Simulation summary

formula  space group  case  method  computed band gap [eV]  experimental value
HfCo2  Fd-3m  -0.5% biaxial strain in the (001) plane  AM05  0.00  -
Hg2Cd4SeS5  P3m1  +1.5% equibiaxial strain in (11-20)  revPBE+D3(BJ)  0.25  -
SnCsBrI2 perovskite  P4/mmm  -  HSE06@PBE  0.60  SnCsBrI2 (phase not stated): optical gap 1.37 eV (Tauc plot)
ordered PbSe0.5Te0.5  -  two-dimensional crystal  HSE03  1.20  -
SnHf3O8  Cmmm  -  PBE0@PBE  4.55  -
LaN  Fm-3m  at the lattice parameters of LaO  r2SCAN+D3(BJ)  0.00  -
K2TeOF4  Cmcm  10 GPa  DFT-r2SCAN  5.01  -
GaInO3  Cm  -  PBE+D3(BJ)  1.24  GaInO3 (β-Ga2O3 type, C2/m): band gap 3.3 eV (approximate)
AlSc2N3  P-3m1  -  GW (G0W0 from PBE)  1.41  -
SiO2  C2/c  -  PBE0@PBE  8.29  SiO2 (phase not stated): band gap 9.0 eV (300 K)
ordered Ge0.5Si0.5O2  Cmmm  uniaxial strain ε = +1% along [010]  optB88-vdW  2.52  -
rutile GeO2  -  6 GPa  TPSS  1.57  GeO2 (rutile, P42/mnm) at ambient pressure: band gap 4.6 eV (single crystal, spectroscopic ellipsometry)
Hf2Y2O7 pyrochlore  -  -3% equibiaxial strain in (001)  HSE06@PBE  4.63  -
CaCO3  P321  -  HSE06@PBE  7.13  -
ordered W0.25Mo0.75Se2  Pmm2  -  GW (G0W0 from PBEsol)  1.23  -
Na2LiS3  Amm2  +2% biaxial strain in the (001) plane  DFT-HSE06  1.66  -